First-principles data

Crystal & Space group & System & measured & Functional & Remark & Result \\
\hline
Mo2Ru3 & P-3m1 & - & - & r²SCAN & - & a-axis length 2.730 angstrom; c 22.46 angstrom; mass density 11.34 g/cm^3; nearest-neighbor distance averaged over all atoms 2.672 angstrom; distance from molybdenum to the closest atom in its first coordination shell 2.697 angstrom; longest Mo bond length in the first coordination shell 2.947 angstrom \\
marcasite-type ruthenium diantimonide & - & under biaxial strain of -2% in the (001) plane & RuSb2 (Pnnm): a = 5.951, b = 6.674, c = 3.179 Å (diffraction, on the paper's own axes); unstrained RuSb2 (loellingite, Pnnm): density = 9.063 g/cm³ (298 K) & r²SCAN & - & a-axis length 5.858 angstrom; unit-cell parameter b 6.579 angstrom; c 3.253 angstrom; mass density 9.129 g/cm^3; nearest-neighbor distance averaged over all atoms 2.594 angstrom; distance from ruthenium to the closest atom in its first coordination shell 2.594 angstrom \\
NbMoCN & P3m1, No. 156 & under biaxial strain of -1.2% in the (0001) plane & - & GGA-PBE & - & a-axis length 2.898 angstrom; c 5.818 angstrom; mass density 8.430 g/cm^3; nearest-neighbor distance averaged over all atoms 2.197 angstrom; distance from molybdenum to the closest atom in its first coordination shell 2.172 angstrom; longest Mo bond length in the first coordination shell 2.220 angstrom \\
TiHfCN & R3m, No. 160 & under uniaxial strain of +1.5% in the [0001] direction & - & GGA-PBEsol & - & a-axis length 3.116 angstrom; c 15.48 angstrom; mass density 9.663 g/cm^3; nearest-neighbor distance averaged over all atoms 2.192 angstrom; distance from hafnium to the closest atom in its first coordination shell 2.248 angstrom; longest Hf bond length in the first coordination shell 2.249 angstrom \\
ScTaReZn & F$\bar{4}$3m, No. 216 & - & - & GGA-PBEsol & - & a-axis length 6.390 angstrom; mass density 12.15 g/cm^3; nearest-neighbor distance averaged over all atoms 2.767 angstrom \\
ordered CdS$_{0.5}$Te$_{0.5}$ & P$\bar{4}$m2, No. 115 & under biaxial strain of +1% in the (110) plane & - & GGA-PBE & - & a-axis length 4.438 angstrom; c 6.315 angstrom; mass density 5.134 g/cm^3; nearest-neighbor distance averaged over all atoms 2.675 angstrom; distance from sulfur to the closest atom in its first coordination shell 2.623 angstrom; longest S bond length in the first coordination shell 2.623 angstrom \\
Hf$_{2}$ZrS$_{6}$ & P$\bar{3}$m1, No. 164 & - & - & r2SCAN+D3(BJ) & - & a-axis length 3.636 angstrom; c 17.56 angstrom; mass density 5.289 g/cm^3; nearest-neighbor distance averaged over all atoms 2.544 angstrom \\
Ca$_{3}$CoCrO$_{6}$ & R$\bar{3}$c, No. 167 & - & - & PBE+U & - & a-axis length 9.248 angstrom; c 10.63 angstrom \\
AgCu2Al & P3m1 & at 7.5 GPa & - & GGA-PBEsol & - & a-axis length 4.166 angstrom; c 10.28 angstrom; mass density 8.447 g/cm^3; nearest-neighbor distance averaged over all atoms 2.479 angstrom; distance from silver to the closest atom in its first coordination shell 2.538 angstrom; longest Ag bond length in the first coordination shell 3.077 angstrom \\
chalcopyrite CuAlS2 & I-42d & +1% uniaxial strain along [001] & unstrained CuAlS2 (chalcopyrite, I-42d): a = 5.323, c = 10.44 Å (298 K), density = 3.47 g/cm³ & GGA-PBE & - & a-axis length 5.328 angstrom; c 10.68 angstrom; mass density 3.389 g/cm^3; nearest-neighbor distance averaged over all atoms 2.298 angstrom; distance from aluminum to the closest atom in its first coordination shell 2.287 angstrom; longest Al bond length in the first coordination shell 2.287 angstrom \\
alpha-anhydrous magnesium sulfate & - & - & a = 5.175, b = 7.876, c = 6.495 Å (300 K, neutron powder diffraction, on the paper's own axes), density = 2.93 g/cm³ & GGA-PBEsol & - & a-axis length 5.172 angstrom; unit-cell parameter b 7.910 angstrom; c 6.480 angstrom; mass density 3.016 g/cm^3; nearest-neighbor distance averaged over all atoms 1.567 angstrom \\
BiTaS$_{2}$Se$_{2}$ & P3m1, No. 156 & at a pressure of 4.5 GPa & - & PBE+D3(BJ) & - & a-axis length 3.422 angstrom; c 12.10 angstrom; mass density 8.282 g/cm^3; nearest-neighbor distance averaged over all atoms 2.636 angstrom; distance from selenium to the closest atom in its first coordination shell 2.603 angstrom; longest Se bond length in the first coordination shell 2.948 angstrom \\
NaSn$_{5}$ & P$\bar{4}$2$_{1}$m, No. 113 & - & a = 6.285, c = 8.794 Å & r²SCAN & - & a-axis length 6.355 angstrom; c 8.895 angstrom; mass density 5.700 g/cm^3; nearest-neighbor distance averaged over all atoms 2.909 angstrom \\
Mg$_{2}$SiSe$_{6}$S & - & two-dimensional structure & - & GGA-PBE & - & a-axis length 6.773 angstrom; nearest-neighbor distance averaged over all atoms 2.407 angstrom; geometric thickness (center to center of the outermost atoms) 3.596 angstrom \\
Pb5S3Te2 & I4/mmm & +0.75% biaxial strain in the (110) plane & - & DFT-LDA & - & a-axis length 4.332 angstrom; c 30.47 angstrom; mass density 8.058 g/cm^3; nearest-neighbor distance averaged over all atoms 2.940 angstrom; distance from tellurium to the closest atom in its first coordination shell 3.063 angstrom; longest Te bond length in the first coordination shell 3.288 angstrom \\
NbW$_{2}$Si$_{6}$ & C222, No. 21 & under uniaxial strain of +3% in the [100] direction & - & GGA-PBEsol & - & a-axis length 4.810 angstrom; unit-cell parameter b 8.008 angstrom; c 6.493 angstrom; mass density 8.353 g/cm^3; nearest-neighbor distance averaged over all atoms 2.536 angstrom; distance from silicon to the closest atom in its first coordination shell 2.516 angstrom \\
TiMo$_{3}$CN$_{3}$ & P3m1, No. 156 & under biaxial strain of -1.5% in the (11$\bar{2}$0) plane & - & r²SCAN & - & a-axis length 2.855 angstrom; c 22.13 angstrom; mass density 8.181 g/cm^3; nearest-neighbor distance averaged over all atoms 2.127 angstrom; distance from carbon to the closest atom in its first coordination shell 2.130 angstrom; longest C bond length in the first coordination shell 2.182 angstrom \\
CuInBr$_{4}$ & C2/m, No. 12 & - & - & PBE+D3(BJ) & - & a-axis length 12.60 angstrom; unit-cell parameter b 3.890 angstrom; c 6.663 angstrom; mass density 5.145 g/cm^3; nearest-neighbor distance averaged over all atoms 2.667 angstrom; β angle of the conventional unit cell 100.1 ° \\
GeSb$_{2}$Se$_{2}$Te$_{2}$ & I$\bar{4}$m2, No. 119 & - & - & GGA-PBEsol & - & a-axis length 5.807 angstrom; c 11.77 angstrom; mass density 6.105 g/cm^3; nearest-neighbor distance averaged over all atoms 2.872 angstrom \\
ordered In$_{0.5}$Ga$_{0.5}$N & Pmc2$_{1}$, No. 26 & under uniaxial strain of +1.5% in the [010] direction & - & GGA-PBEsol & - & a-axis length 3.322 angstrom; unit-cell parameter b 5.932 angstrom; c 5.431 angstrom; mass density 6.597 g/cm^3; nearest-neighbor distance averaged over all atoms 2.003 angstrom; distance from nitrogen to the closest atom in its first coordination shell 1.946 angstrom \\
ordered In$_{0.75}$Ga$_{0.25}$Te & - & two-dimensional structure & - & GGA-PBE & - & a-axis length 4.303 angstrom; unit-cell parameter b 7.457 angstrom; nearest-neighbor distance averaged over all atoms 2.760 angstrom; geometric thickness (center to center of the outermost atoms) 5.564 angstrom; distance from indium to the closest atom in its first coordination shell 2.661 angstrom; longest In bond length in the first coordination shell 2.894 angstrom \\
Mn3Ta2O8 & C2/c & - & - & PBE+U & - & a-axis length 9.233 angstrom; unit-cell parameter b 8.651 angstrom; c 9.688 angstrom; β angle of the conventional unit cell 114.4 ° \\
ordered Zr$_{0.5}$Ti$_{0.5}$N & R$\bar{3}$m, No. 166 & - & - & GGA-PBEsol & - & a-axis length 3.105 angstrom; c 15.16 angstrom; mass density 6.576 g/cm^3; nearest-neighbor distance averaged over all atoms 2.169 angstrom \\
BiGaTe$_{2}$H$_{2}$ & Pmm2, No. 25 & - & - & GGA-PBEsol & doubtful & a-axis length 3.496 angstrom; unit-cell parameter b 4.486 angstrom \\
SbNi3O6 & R3 & - & - & PBE+U & - & a-axis length 5.139 angstrom; c 13.94 angstrom \\
Nb3Co3GeSi2 & P-62m & - & - & GGA-PBE & - & a-axis length 6.247 angstrom; c 3.689 angstrom \\
Ti$_{4}$PdPt$_{3}$Sn$_{4}$ & P$\bar{4}$3m, No. 215 & - & - & r²SCAN & - & a-axis length 6.189 angstrom; mass density 9.512 g/cm^3; nearest-neighbor distance averaged over all atoms 2.664 angstrom; distance from titanium to the closest atom in its first coordination shell 2.672 angstrom; longest Ti bond length in the first coordination shell 2.704 angstrom \\
Tl$_{2}$FBr & P4/mmm, No. 123 & - & - & GGA-PBEsol & - & a-axis length 4.391 angstrom; c 6.234 angstrom; mass density 7.013 g/cm^3; nearest-neighbor distance averaged over all atoms 3.105 angstrom \\
PbTi$_{2}$SnO$_{6}$ & P4/mmm, No. 123 & at a pressure of 3 GPa & - & GGA-PBE & - & a-axis length 3.936 angstrom; c 7.871 angstrom; mass density 7.049 g/cm^3; nearest-neighbor distance averaged over all atoms 2.127 angstrom; distance from tin to the closest atom in its first coordination shell 2.769 angstrom; longest Sn bond length in the first coordination shell 2.783 angstrom \\
ordered CdS$_{0.25}$Se$_{0.5}$Te$_{0.25}$ & P3m1, No. 156 & under biaxial strain of +1% in the (0001) plane & - & GGA-PBEsol & - & a-axis length 4.374 angstrom; c 14.03 angstrom; mass density 5.480 g/cm^3; nearest-neighbor distance averaged over all atoms 2.626 angstrom; distance from selenium to the closest atom in its first coordination shell 2.634 angstrom; longest Se bond length in the first coordination shell 2.656 angstrom \\
NbWO$_{4}$ & Cmmm, No. 65 & under biaxial strain of -1.6% in the (100) plane & - & DFT-LDA & - & a-axis length 6.978 angstrom; unit-cell parameter b 6.887 angstrom; c 2.709 angstrom; mass density 8.694 g/cm^3; nearest-neighbor distance averaged over all atoms 1.960 angstrom; distance from tungsten to the closest atom in its first coordination shell 1.949 angstrom \\
Ba$_{2}$ZnCoP$_{3}$ & C2/m, No. 12 & - & - & GGA-PBE & - & a-axis length 16.29 angstrom; unit-cell parameter b 4.117 angstrom; c 11.76 angstrom; β angle of the conventional unit cell 124.6 ° \\